Computed values

At the PET-OMAD-S (machine-learned potential) level, CaSc₂Si₂ (P4mm) shows a shear modulus (VRH average) of 9.80 GPa, a Young's modulus (Voigt–Reuss–Hill average) of 27.10 GPa, an elastic constant C11 of 85.41 GPa, an elastic constant C12 of 2.28 GPa, an elastic constant C13 of 33.17 GPa and an elastic constant C33 of 41.66 GPa.
At the MACE-MPA-0 (machine-learned potential) level, Hg₄SSeTe₂ (P2/m) shows a shear modulus (VRH average) of 13.31 GPa and a Young's modulus (Voigt–Reuss–Hill average) of 36.77 GPa.
According to GFN1-xTB (tight binding), alpha-Sn (Fd3̄m) has a shear modulus (VRH average) of 17.86 GPa, a Young's modulus (Voigt–Reuss–Hill average) of 48.66 GPa, an elastic constant C11 of 74.51 GPa, an elastic constant C12 of 50.89 GPa, an elastic constant C44 of 23.57 GPa and a VRH Poisson's ratio of 0.362. In experiments on it, the C11 is 69 GPa (gray tin, 300 K), the C12 is 29 GPa (diamond) and the C44 is 36.2 GPa (gray tin). In experiments on Sn (I41/amd), the Poisson's ratio is 0.34 (polycrystal, rolled). In experiments on Sn (tetragonal, I41/amd), the shear modulus is 20.4 GPa (polycrystal). In experiments on Sn (β, I41/amd), the Young's modulus is 54 GPa.
At the PET-MAD-S 1.6 (machine-learned potential) level, YScAlN3 (P3m1) shows a shear modulus (VRH average) of 121.4 GPa, a Young's modulus (Voigt–Reuss–Hill average) of 299.9 GPa, an elastic constant C11 of 356.4 GPa, an elastic constant C12 of 124.8 GPa, an elastic constant C13 of 78.78 GPa and an elastic constant C33 of 422.7 GPa.
At the PBE level, cubic GeTe shows a shear modulus (VRH average) of 40.72 GPa, a Young's modulus (Voigt–Reuss–Hill average) of 95.21 GPa, an elastic constant C11 of 143.9 GPa, an elastic constant C12 of -0.05 GPa and an elastic constant C44 of 27.27 GPa. Measurements on GeTe (R3m) find a shear modulus of 20 GPa (resonant ultrasound spectroscopy at room temperature) and a Young's modulus of 50.9 GPa (resonant ultrasound spectroscopy at room temperature).
At the PET-OMat-S (machine-learned potential) level, Sn₃Si₃CGe₅ (P3m1) shows a shear modulus (VRH average) of 37.52 GPa, a Young's modulus (Voigt–Reuss–Hill average) of 93.42 GPa, an elastic constant C11 of 110.2 GPa, an elastic constant C12 of 35.11 GPa, an elastic constant C13 of 31.33 GPa and an elastic constant C33 of 134.9 GPa.
At the PET-OMAD-S (machine-learned potential) level, BaCaMg₄As₄ (P2/m) shows a shear modulus (VRH average) of 32.47 GPa, a Young's modulus (Voigt–Reuss–Hill average) of 79.44 GPa, a VRH Poisson's ratio of 0.223, an isotropic aggregate V_P of 4.869 km/s, a v_t (polycrystal) of 2.906 km/s and an elastic Debye temperature θ_D of 328.4 K.
At the MACE-MPA-0 (machine-learned potential) level, Mn₂PtZn (P4mm) (remark: not the ground state; doubtful: it relaxed to a cell whose proportions differ from the given one's by over 8%) shows a shear modulus (VRH average) of 42.32 GPa, a Young's modulus (Voigt–Reuss–Hill average) of 112.8 GPa, an elastic constant C11 of 133.6 GPa, an elastic constant C12 of 98.19 GPa, an elastic constant C13 of 108.8 GPa and an elastic constant C33 of 117.2 GPa.
At the PBE+D3(BJ) level, B1 CdSe (input structure: Pmmn, No. 59) shows a shear modulus (VRH average) of 31.04 GPa, a Young's modulus (Voigt–Reuss–Hill average) of 81.06 GPa and an E − E_WZ of 53.40 meV/atom. As measured, CdSe (P63mc) has a shear modulus of 15.29 GPa (polycrystal, 295 K, from pulse-echo speeds of sound) and a Young's modulus of 42.17 GPa (polycrystal, 295 K, from pulse-echo speeds of sound).
According to PBEsol, YInN₂ (P4/mmm) has a shear modulus (VRH average) of 105.4 GPa, a Young's modulus (Voigt–Reuss–Hill average) of 260.5 GPa, an elastic constant C11 of 316.5 GPa, an elastic constant C12 of 77.62 GPa, an elastic constant C13 of 98.58 GPa and an elastic constant C33 of 296.9 GPa.
According to GFN1-xTB (tight binding), ordered In₀.₂Ga₀.₈P (I4̄) has a shear modulus (VRH average) of 36.93 GPa, a Young's modulus (Voigt–Reuss–Hill average) of 94.60 GPa, an elastic constant C11 of 113.4 GPa, an elastic constant C12 of 46.51 GPa, an elastic constant C13 of 55.39 GPa and an elastic constant C33 of 106.3 GPa.
At the MACE-MPA-0 (machine-learned potential) level, CuCrTiTe₄ (Ima2) (remark: doubtful) shows a shear modulus (VRH average) of 17.34 GPa, a Young's modulus (Voigt–Reuss–Hill average) of 47.04 GPa, a VRH Poisson's ratio of 0.357, an isotropic aggregate V_P of 3.567 km/s, a v_t (polycrystal) of 1.684 km/s and an elastic Debye temperature θ_D of 190.1 K.
At the PBEsol level, rocksalt GeSe shows a shear modulus (VRH average) of 49.43 GPa, a Young's modulus (Voigt–Reuss–Hill average) of 118.9 GPa, an elastic constant C11 of 187.4 GPa, an elastic constant C12 of 6.23 GPa and an elastic constant C44 of 32.16 GPa.
According to MACE-MPA-0 (machine-learned potential), YInGa₂O₆ (R3) has a shear modulus (VRH average) of 64.07 GPa, a Young's modulus (Voigt–Reuss–Hill average) of 169.9 GPa, an elastic constant C11 of 274.1 GPa, an elastic constant C12 of 142.2 GPa, an elastic constant C13 of 106.4 GPa and an elastic constant C33 of 224.1 GPa.
According to PET-OMat-S (machine-learned potential), InGaAlN3 (P63mc) has a shear modulus (VRH average) of 86.21 GPa, a Young's modulus (Voigt–Reuss–Hill average) of 217.7 GPa, an elastic constant C11 of 270.0 GPa, an elastic constant C12 of 95.30 GPa, an elastic constant C13 of 81.11 GPa and an elastic constant C33 of 323.0 GPa.
According to PBEsol, GaAl2Sb3 (P3m1) has a shear modulus (VRH average) of 29.53 GPa, a Young's modulus (Voigt–Reuss–Hill average) of 74.75 GPa, an elastic constant C11 of 97.76 GPa, an elastic constant C12 of 33.74 GPa and an elastic constant C13 of 28.09 GPa.